DFT results

We ran SevenNet-l3i5 (machine-learned potential) on B1 C1 Fe2 in #187 and found that its lowest zone-centre optic mode frequency (negative when imaginary) is 86.92 cm⁻¹.
We ran HSE on Ca1 Fe1 N2 Sr1 in #12 (-1.5% uniaxial deformation along [100]) and found that its lattice constant a is 11.69 angstrom, its lattice constant b is 4.984 angstrom, its lattice parameter c is 7.579 angstrom, its ρ is 3.921 g/cc, its ⟨d$_{NN}$⟩ is 2.126 angstrom and its shortest bond length from N to its first coordination sphere is 1.889 angstrom.
We ran r²SCAN on Co2 Ni1 Si5 Ti1 in #156 (+1.6% uniaxial deformation along [11-20]) and found that its reflectance at 589 nm is 41.73 %, its n(589 nm) is 3.764, its absorption index k at 589 nm is 1.773, its n(193 nm) is 1.891 and its absorption index k at 193 nm is 2.813.
We ran r²SCAN on Ca5 Ir3 S12 in #189 (-0.8% uniaxial deformation along [1-100]) and found that its average transverse strain is 0.322 %.
We ran HISS on Hf4B2GeZn in P-6m2 (on the lattice of Hf4C2GeZn) and found that its calculated E$_{gap}$ is 0.00 eV.
We ran vdW-DF3-opt2 on Se1 Sn3 Te2 in #164 (+1% uniaxial deformation along [0001]) and found that its cell volume per atom is 30.5 Å3/atom.
We ran r²SCAN on Au1 In4 Pd2 in #12 and found that its lowest zone-centre optic mode frequency (negative when imaginary) is 62.54 cm⁻¹.
We ran r²SCAN on Ba2 O6 Ti1 W1 in #225 and found that its average DOS within approximately ±0.2 eV of the Fermi level is 0.294 states/eV per atom.
When Fe1 O6 Sr2 Zn1 in #225 (external pressure of 6 GPa) is calculated with DFT-LDA, the net magnetic moment μ is 0.40 μB per atom.
We ran GGA-PBEsol on Au1 Fe2 Pd6 in #69 (AFM, alternating (100) planes) and found that its net magnetic moment μ is 0.00 μB per atom.
We ran HSE03 on Al12 Au1 Pt1 Sr2 in #139 and found that its calculated E$_{gap}$ is 0.00 eV.
We ran DFT-LDA on HfFe4Al8 in I4/mmm (at 2.5 GPa) and found that its average DOS within approximately ±0.4 eV of the Fermi level is 0.569 states/eV per atom, its spin polarization near E$_F$ is -8.13 %, its maximum local spin moment is 1.093 Bohr magnetons, its E$_{MCA}$ (positive: easy axis, negative: easy plane) is -0.125 meV per atom, its MCA energy density (+ easy axis, − easy plane) is -1.541 MJ/m³ and its orbital moment m$_{orb}$ of the most strongly magnetic element is 0.028 Bohr magnetons.
When Ce1 F1 O1 in #129 is calculated with GGA-PBEsol, the spin polarization near E$_F$ is 92.40 % and the maximum local spin moment is 0.790 Bohr magnetons.
We ran HSE on Ti2AlO in P63/mmc and found that its compression modulus is 174 GPa.
When Ag5 Lu1 in #12 is calculated with r²SCAN, the ρ is 10.61 g/cc, the ⟨d$_{NN}$⟩ is 2.931 angstrom, the lattice constant a is 9.467 angstrom, the lattice constant b is 4.112 angstrom, the lattice parameter c is 6.040 angstrom and the ∠(a, c) of the conventional cell is 108.0 deg.
Experimentally, unstrained CaZrO3 (Pnma) has a volume of 12.87 Å³/atom (diffraction). We ran SevenNet-l3i5+D3(BJ) (machine-learned potential) on orthorhombic CaZrO$_3$ in #62 ((010) in-plane biaxial strain of +0.8%) and found that its cell volume per atom is 13.2 Å3/atom.